Computed values

hybrid DFT (HSE06) predicts that Li2BaGeSe4 (space group I-42m) has a calculated Eg (direct) of 2.27 eV. When it is measured, the band gap is 2.4 eV (powder).
r2SCAN+rVV10 gives Ba3In2UO9 (space group P-3m1) a calculated EP at the smallest direct gap of 0.00 eV.
hybrid DFT (HSE06) gives barium lanthanum tantalum oxide (Ba2LaTaO6) (space group C2/m) a calculated Eg (direct) of 5.20 eV.
DFT (r2SCAN) predicts that the Li-Ba-Zn compound Li3BaZn2 (space group P-3m1) has a ρ_calc of 3.39 g/cc, an E_coh per atom of 1.71 eV atom⁻¹ and a N(EF) of 0.471 per eV per atom.
DFT (r2SCAN) gives Ho3ScNb4C8 (space group R-3m) a ρ_calc of 8.19 g/cc, a decomposition energy (negative if stable) of 16 meV/atom and a N(EF) of 0.14 per eV per atom.
hybrid DFT (HSE06) predicts that KZnPS4 (space group I-4) has a calculated Eg (direct) of 3.71 eV.
r2SCAN+rVV10 gives rubidium silver scandium telluride (RbAg2Sc3Te6) (space group C2/m) an average volume per atom of 30.8 Å³ per atom.
DFT (r2SCAN) gives sodium lithium tantalum sulfide (Na2LiTaS4) (space group I-42m) a ρ_calc of 3.49 g/cc and an E_coh per atom of 4.25 eV atom⁻¹.